HfMgRb2S4 [I-42m, no. 121] by r2SCAN+rVV10 -> cell volume per atom 27 Å³/atom
Os2ReU2 [Cmcm, no. 63], no spin by r²SCAN -> cell volume per atom 17 Å³/atom
NiBaO2 [Cmcm, no. 63] by r2SCAN+U -> cell volume per atom 17 Å³/atom; vs experimental value: volume 15.66 Å³/atom (diffraction)
MgAl2S4 [R-3m] by GGA-PBE -> cell volume per atom 23 Å³/atom; vs experimental value: MgAl2S4 (Pnma): volume 19.10 Å³/atom (diffraction)
YIn(AsO4)2 [I-4m2] by r2SCANh -> cell volume per atom 13 Å³/atom
VCuK2S4 [Fddd, no. 70] by r2SCAN+rVV10 -> cell volume per atom 24 Å³/atom
CdHg2CaF6 [P4/nmm, no. 129] by GGA-PBEsol -> cell volume per atom 15 Å³/atom
Al2NiSr2O7 [P-421m, no. 113] by r²SCAN -> cell volume per atom 14 Å³/atom
HeLaOBr [P4/nmm, no. 129] by r2SCAN+rVV10 -> cell volume per atom 24 Å³/atom
potassium tetrafluoroaluminate [P4/mmm, no. 123] by r²SCAN -> cell volume per atom 13 Å³/atom; vs experimental value: KAlF4 (P4/mbm): volume 13.05 Å³/atom (diffraction)
Pd2B [Pnnm, no. 58] by r²SCAN -> cell volume per atom 13 Å³/atom; vs experimental value: volume 12.47 Å³/atom (diffraction)
tin monoxide [P21/c, no. 14] by optB86b-vdW -> cell volume per atom 20 Å³/atom; vs experimental value: SnO (P4/nmm): volume 17.48 Å³/atom (diffraction)
CdPbPo2 [P212121] by r2SCAN+rVV10 -> cell volume per atom 35 Å³/atom
ordered TlAgTe0.5S0.5 [Pmc21, no. 26] by r2SCAN+rVV10 -> cell volume per atom 25 Å³/atom
CrFeMnS4 [Imma, no. 74] by r²SCAN -> cell volume per atom 18 Å³/atom
NiLi5N2 [P6/mmm, no. 191] by r²SCAN -> cell volume per atom 11 Å³/atom